DFT results

According to HISS+SOC, rhombohedral BaPdAgCd (R3m) (in the BaPdAgIn lattice) has a DOS within ~0.2 eV of E_F of 0.408 states/eV per atom and an average Fermi velocity of 6.557 10⁵ m/s. At the r²SCAN+rVV10 level, Mo4S3SeTe4 (P3m1) (-0.8% biaxial strain in the (0001) plane) shows a strain perpendicular to the (0001) plane of 0.378 %. According to PBEsol, rhombohedral zinc telluride (R3m) (remark: without LO-TO splitting) has a highest Γ-point phonon frequency of 199 cm⁻¹. When ZnTe (zinc blende, F-43m) is measured, the highest zone-centre phonon is 177 cm⁻¹ (single crystal, 300 K, off-resonance Raman). At the r²SCAN level, Zr2NbAg (P4/mmm) shows a ρλ figure of merit for basal-plane transport of 8.774 10⁻¹⁶ Ω m² and a ρ_0λ along c of 11.93 10⁻¹⁶ Ω m². At the r²SCAN level, rhombohedral TiCrC₂ (R3m) (in the TiMoC₂ lattice) shows a DOS within ~0.2 eV of E_F of 0.086 states/eV per atom. According to r²SCAN, monoclinic LaLu₅Bi₂O₆ (Cm) has a calculated density of 9.854 g/cm^3, a ⟨d_NN⟩ of 2.340 Å, a length of lattice vector a of 12.78 Å, a lattice constant b of 3.845 Å, a c-axis lattice parameter of 11.55 Å and a cell angle beta (conventional cell) of 115.0 °. At the r²SCAN level, ZnV2O4 (Fd-3m) (remark: not the ground state; doubtful: the run may have ended in a false, metastable or unconverged electronic or spin state; without LO-TO splitting) shows a highest Γ-point phonon frequency of 686 cm⁻¹. According to HSE06, tetragonal MoCuAl₄ (P4/mmm) (remark: doubtful: it includes the strain energy of another functional's geometry) has an E_f of 0.10 eV/atom. At the HSE06 level, HfW (Fd-3m) shows an E_f of 0.24 eV/atom. At the LDA level, tetragonal FeCo₂AlC (P4/mmm) (-1% (100) biaxial strain) shows a net magnetic moment μ of 0.07 μ_B/atom. According to vdW-DF3-opt1, Hf3LiAl2 (P4/mmm) has an E_f of -0.12 eV/atom. At the optB88-vdW level, monoclinic Hf₂TiTe₆ (C2/m) shows a DOS within ~0.2 eV of E_F of 0.348 states/eV per atom. At the r²SCAN level, rhombohedral ordered Mg₀.₅Cd₀.₅S (R3m) (ε_[0001] = -0.5%, uniaxial) shows a length of lattice vector a of 4.086 Å, a c-axis lattice parameter of 19.87 Å, a calculated density of 3.483 g/cm^3, a ⟨d_NN⟩ of 2.468 Å, a smallest first-neighbour distance of magnesium of 2.437 Å and a d_max from Mg to its first coordination shell of 2.469 Å. At the OFR2 level, rhombohedral Lu₂AsBi (R3̄m) (-1.2% (0001) biaxial strain) shows a DOS within ~0.2 eV of E_F of 0.171 states/eV per atom, an average Fermi velocity of 6.940 10⁵ m/s, a ΔE vs. the undeformed cell of 1.985 meV atom⁻¹ and an average of the two in-plane principal stresses (tension taken as positive) of -1.552 GPa. According to PBEsol, tetragonal ordered Ba₀.₅Ca₀.₅Eu₂ (P4/mmm) has a DOS within ~0.2 eV of E_F of 1.718 states/eV per atom, a spin polarization near the Fermi level of 43.70 % and a largest local magnetic moment (spin contribution) of 7.331 Bohr magnetons. According to PBEsol, hexagonal Nb₅C₂N₃ (P6̄m2) has an average volume per atom of 10.9 Å³/atom. At the HSE06 level, rhombohedral ordered Mg₀.₇₅Zn₀.₂₅O (R3̄m) (remark: doubtful: it includes the strain energy of another functional's geometry) shows an E_f of -2.50 eV/atom. At the CHGNet 0.3.0+D3(BJ) (machine-learned potential) level, wurtzite zinc(II) sulfide (P6₃mc) (-1% (101̄0) biaxial strain) shows an average volume per atom of 19.4 Å³/atom. When unstrained ZnS (P63mc) is measured, the volume is 19.81 Å³/atom (diffraction). At the LDA level, PbSiO3 (Pm-3m) (-4.5% biaxial strain in the (001) plane) (remark: without LO-TO splitting) shows a highest Γ-point phonon frequency of 780 cm⁻¹. According to HSE06, tetragonal Pd₄PtAg₄ (I4/mmm) (ε_[001] = +2%, uniaxial) has an average volume per atom of 16.1 Å³/atom. At the WC level, tetragonal K₄IClBr₂ (I4̄) shows an E_f of -1.73 eV/atom. According to PBEsol, pyrite-type palladium diselenide (pressurized to 8 GPa) has a G_H of 29.55 GPa, a VRH Young's modulus of 82.70 GPa, an elastic modulus C11 of 178.8 GPa, an elastic modulus C12 of 116.4 GPa, an elastic modulus C44 of 28.49 GPa and a Poisson's ratio (Voigt–Reuss–Hill average) of 0.400. At the PBEsol level, trigonal La₂Ir (P3̄m1) (remark: without LO-TO splitting) shows a highest Γ-point phonon frequency of 137 cm⁻¹. At the r²SCAN level, wurtzite gallium monophosphide (-1.5% (112̄0) biaxial strain) (remark: without LO-TO splitting) shows a highest Γ-point phonon frequency of 390 cm⁻¹. As measured, unstrained GaP (zinc blende, F-43m) has a highest zone-centre phonon of 367.3 cm⁻¹ (300 K, Raman scattering). According to PBEsol, monoclinic Sr₂YAgS₄ (P2/m) (remark: without LO-TO splitting) has a highest Γ-point phonon frequency of 282 cm⁻¹. At the r²SCAN+D3(BJ) level, Sb2S (P4/nmm) shows an average volume per atom of 26.2 Å³/atom. At the LDA level, Sn2Nb2O7 (C2/m) shows a calculated bandgap of 1.69 eV. As measured, Sn2Nb2O7 (pyrochlore, cubic, Fd-3m) has a band gap of 2.22 eV (powder, UV-vis diffuse reflectance). According to PBEsol, cubic tantalum(IV) carbide has a DOS within ~0.2 eV of E_F of 0.310 states/eV per atom, an average Fermi velocity of 9.601 10⁵ m/s, an intraband plasma frequency ω_p (isotropic average) of 8.303 eV and a directionally averaged resistivity–mean free path product of 6.943 10⁻¹⁶ Ω m². When it is measured, the plasma energy is 7.9 eV (fit to optical phase data). At the PET-MAD-S 1.6 (machine-learned potential) level, rhombohedral BaPdAlGa (R3m) shows a bulk modulus K of 59 GPa. According to LDA, CeIrPt (Imma) has an E_f of -0.83 eV/atom. According to r²SCAN, rhombohedral NaBa₂AgBr₆ (R3) (pressurized to 0.5 GPa) has a frequency of the lowest Γ-point optical mode (negative values denote imaginary frequencies) of 44.26 cm⁻¹, a mean clamped-ion dielectric constant of 3.196, a directionally averaged long-wavelength refractive index of 1.788 and an optical anisotropy Δn (n_e − n_o) of -0.028. At the r²SCAN level, rhombohedral BaMg₂As₂O₈ (R3̄) (pressurized to 6 GPa) (remark: without LO-TO splitting) shows a highest Γ-point phonon frequency of 926 cm⁻¹.